Calculated properties

The (100) surface of SrBe2P2 (I4/mmm) (9.1 Å film) was studied in hybrid DFT (HSE06), where its calculated energy gap equals 0.65 eV.
The (010) surface plane of Ba-Au-Ag-Zn compound Ba2Au6AgZn (C2/m, No. 12) (6.9 Å film) was studied in DFT (LDA), where its calculated energy gap equals 0.00 eV.
TiTaMn (I4mm) was studied in BEEF-vdW, where its calculated energy gap equals 0.00 eV.
Within PBEsol+DMFT, Mg4MnSTe4(100) surface (I-4, No. 82) (14.7 Å film) is found to have a calculated energy gap of 1.55 eV.
Within BEEF-vdW, the Ti-Pd-Zn compound TiPd3Zn2 (P4/mmm, No. 123) is found to have a calculated energy gap of 0.00 eV.
Within DFT-PBEsol, KInSbH(11-20) surface (R3m, No. 160) (13.6 Å film) is found to have a calculated energy gap of 1.17 eV.
Within HSEsol, the (10-10) surface of Fe6SiGe2 (P-62m) (11.2 Å film) is found to have a calculated energy gap of 0.00 eV.
The (100) surface plane of rubidium barium bromide (RbBaBr3) (Pmmn, No. 59) (7.3 Å film) was studied in hybrid DFT (HSE06), where its calculated energy gap equals 4.86 eV.
Within HSE06+D3(BJ), Hf2Zr3SSe9 (Cm, No. 8) is found to have a calculated energy gap of 1.04 eV.
Al5P4Sb (Imm2, No. 44) was studied in DD-RSH-CAM, where its calculated energy gap equals 1.21 eV.
The (101) surface plane of yttrium scandium sulfide (Y4ScS4) (I4/m, No. 87) (9.1 Å film) was studied in r2SCAN+SOC, where its calculated energy gap equals 0.00 eV.
The (10-10) surface plane of Hf-Ir-Rh-Al compound Hf3Ir2RhAl3 (P-62m, No. 189) (18.6 Å film) was studied in HISS, where its calculated energy gap equals 0.00 eV.
Within r2SCAN+D3(BJ), barium strontium vanadium oxide (Ba2SrV3O9) (P-3m1, No. 164) is found to have a calculated energy gap of 0.00 eV.
Cu2C2N2TeS (Pm, No. 6) was studied in r2SCANh, where its calculated energy gap equals 2.51 eV.
the Mg-Rh-Cu-In compound Mg3RhCu2In3 (P-62m, No. 189) was studied in BLYP, where its calculated energy gap equals 0.00 eV.
Within DFT-PBEsol, the (110) surface plane of zirconium titanium chromium nitride (Zr2Ti2CrN5) (I4mm, No. 107) (4.4 Å film) (remark: not the ground state) is found to have a calculated energy gap of 0.00 eV.
The (010) surface of CsHgFCl2 (P21/m) (4.5 Å film) was studied in sX-LDA (remark: doubtful: the cells may differ in a second way, such as a distortion that only some of them made, so their differences needn't come from the stated change), where its calculated energy gap equals 4.74 eV.
Bi3Sb5O4S8 (Imm2, No. 44) was studied in HSE06+D3(BJ), where its calculated energy gap equals 0.57 eV.
Within DFT-PBEsol, the (001) surface plane of titanium vanadium oxide (TiVO4) (C2/m, No. 12) (12.3 Å film) is found to have a calculated energy gap of 0.00 eV.
Within hybrid DFT (HSE06), TaRu3Co2Al4 (Amm2) is found to have a calculated energy gap of 0.00 eV.
The (100) surface of InGa3N4 (I-42m) (11.6 Å film) was studied in hybrid DFT (HSE06), where its calculated energy gap equals 1.46 eV. Experiment gives In0.25Ga0.75N (alloy, wurtzite, P63mc) a band gap of 2.71 eV (film, spectroscopic ellipsometry).
A (001) film of NbV2Ga2 (about 10 Å thick ({110} on the underlying tetragonal axes), with Ti for the outermost V) was studied in HSE12s, where its calculated energy gap equals 0.00 eV.
Within HSE12s, the (001) surface plane of Mg-La compound MgLa2 (Cmcm, No. 63) (11.4 Å film) is found to have a calculated energy gap of 0.00 eV.
Within hybrid DFT (HSE06), the (101) surface of Zr4NiP (P4/mcc) (6.1 Å film) is found to have a calculated energy gap of 0.00 eV.
MgBePbGeP4 (I-4) was studied in M05, where its calculated energy gap equals 2.00 eV.
Within optB88-vdW, the Pd-Au-Cu compound Pd4Au2Cu5 (C2/m, No. 12) is found to have a calculated energy gap of 0.00 eV.
GaB4P4Sb (I-4) was studied in B3LYP, where its calculated energy gap equals 2.28 eV.
The (100) surface plane of Ti-Nb-Ga compound Ti4NbGa3 (I4/mmm, No. 139) (10.9 Å film) was studied in hybrid DFT (HSE06), where its calculated energy gap equals 0.00 eV.
The (11-20) surface of RbCaCO3F (P-6m2) (10.2 Å film) was studied in DFT (r2SCAN), where its calculated energy gap equals 4.67 eV.
Within DFT (r2SCAN), the Fe-Pd-Cu compound FePd3Cu (Cmcm, No. 63) is found to have a calculated energy gap of 0.00 eV.
A 2D slab of indium gallium sulfide (InGaS2) (Cm, No. 8) (2 layers) was studied in HSE03, where its calculated energy gap equals 2.46 eV.
Within hybrid DFT (HSE06), La4As2TeS(110) surface (Imma, No. 74) (12.2 Å film) is found to have a calculated energy gap of 0.00 eV.